Crystal	Space group	Theory	Remark	Result	experiment
a-SiO2/(B,Y)Ox/a-HfO2 (B:Y = 50:50 in the interlayer)	-	r2SCAN	a learned potential made the glass	threshold voltage shift ΔVth -0.194 V; thickness added by the inserted layer 2.34 Å; formation energy E_f per cation (crystalline oxide reference) -0.055 eV	-
LiB3O5(100) on top of InSe(0001) (P6_3/mmc)	-	r2SCAN+rVV10 with HSE06 band edges	-	valence band offset ΔEv (positive if lower in the substrate) -3.67 eV; conduction band offset ΔEc (positive if lower in the substrate) 3.63 eV	-
TiNBr on CdPSe3	-	r2SCAN+rVV10 with HSE06 band edges	this method failed a lab check: barrier for holes	valence band offset ΔEv (positive if lower in the top layer) 0.706 eV	-
Pnma Sb2S3(101) on P-3m1 BaMg2As2(0001), fit 2	-	r2SCAN+rVV10	-	ideal work of separation (W_sep) 0.500 J m-2; shortest distance across the interface 2.53 Å; interface dipole barrier 0.602 eV	-
Hf(0001) on a Cs2GeF6(111) substrate	-	r2SCAN+rVV10	this method failed a lab check: work of separation	ideal work of separation (W_sep) 1.64 J m-2	-
WC(11-20) on a Pt2Ge(11-21) substrate	-	r2SCAN+rVV10	-	ideal work of separation (W_sep) 4.07 J m-2; shortest distance across the interface 2.01 Å; contact potential difference Φ(film) − Φ(substrate) -0.593 eV	-
NiSi on a Ge(110) substrate	-	r2SCAN	-	interface energy per unit area 1.06 J m-2	-
Fm-3m CaF2(111) on P-3m1 ZrS2(0001)	-	r2SCAN+rVV10	-	ideal work of separation (W_sep) 0.290 J m-2; shortest distance across the interface 3.24 Å; interface dipole barrier 0.429 eV	-
Sr2Sn(100) on a SiGe(110) substrate	-	r2SCAN+rVV10	-	ideal work of separation (W_sep) 1.46 J m-2; shortest distance across the interface 2.57 Å; interface dipole barrier -2.84 eV	-
Al(110)/ZnCN2(110)	-	r2SCAN+rVV10 with HSE06 band edges	this method failed a lab check: a barrier's change between two metals on one substrate	n-type Schottky barrier 2.42 eV; p-type Schottky barrier 2.50 eV	-
RuO2(101)/tetragonal GeO2(101)	-	r2SCAN+rVV10 with HSE06 band edges	this method failed a lab check: a barrier's change between two metals on one substrate	n-type Schottky barrier 1.82 eV; p-type Schottky barrier 1.93 eV	-
Ti(10-10)/Sr4P2O(001), fit 2	-	r2SCAN+rVV10 with HSE06 band edges	this method failed a lab check: a barrier's change between two metals on one substrate	n-type Schottky barrier 0.0366 eV; p-type Schottky barrier 1.87 eV	-
Cu15Si4(110) on a Zr(0001) substrate	-	r2SCAN+rVV10	-	ideal work of separation (W_sep) 3.65 J m-2; shortest distance across the interface 2.54 Å; contact potential difference Φ(film) − Φ(substrate) 0.0684 eV	-
ThCu2P2(10-11) on a Sb2Te3(0001) substrate	-	r2SCAN+rVV10	-	ideal work of separation (W_sep) 0.593 J m-2; shortest distance across the interface 2.71 Å; interface dipole barrier -0.457 eV	-
Au(111) on a hexagonal CuAlO2(11-20) substrate, fit 2	-	r2SCAN+rVV10	-	shortest distance across the interface 2.58 Å; interface dipole barrier 0.764 eV	-
LiN3	C2/m	r2SCAN+rVV10	-	enthalpy of formation -0.2 eV/atom	formation enthalpy = 10.79 kJ/mol (thermochemical measurement)